Stillinger-Weber (force field) predicts that Cd4S3Se in Cm, No. 8 has a volume per atom of 26 A^3/atom.

r2SCAN+D3(BJ) predicts that GeNbSe in P4/nmm, No. 129 (remark: doubtful: the cells may differ in a second way, such as a distortion that only some of them made, so their differences needn't come from the stated change) has a volume per atom of 18 A^3/atom.

SevenNet-0 (machine-learned potential) predicts that CNaO3 in R-3c, No. 167 has a volume per atom of 14 A^3/atom.

SCAN+rVV10 gives Cd2H6Sr in P-31m, No. 162 a volume per atom of 14 A^3/atom.

SOGGA11 predicts that MgPdPtTi in F-43m, No. 216 has a volume per atom of 16 A^3/atom.

LDA gives indium niobate in Cmmm, No. 65 a volume per atom of 12 A^3/atom. As measured, InNbO4 (P2/c) has a volume of 11.96 Å³/atom (diffraction).

PET-OMat-S+D3(BJ) (machine-learned potential) gives In3AlP3Sb in Cm a volume per atom of 26 A^3/atom.

PET-OMAD-S (machine-learned potential) predicts that MgIrZn in I4mm has a volume per atom of 15 A^3/atom.

PBEsol predicts that InPbTi6 in Pm-3, No. 200 has a volume per atom of 18 A^3/atom.

r2SCAN gives AlCu5 in P-62m, No. 189 a volume per atom of 12 A^3/atom.

rigid-ion Morse (force field) predicts that Mg6O7Zn in R-3m, No. 166 (4 GPa) has a volume per atom of 9 A^3/atom.

r2SCAN gives Cd4MgO5 in I4/m, No. 87 (biaxially strained by +2% in the (100) plane) a volume per atom of 13 A^3/atom.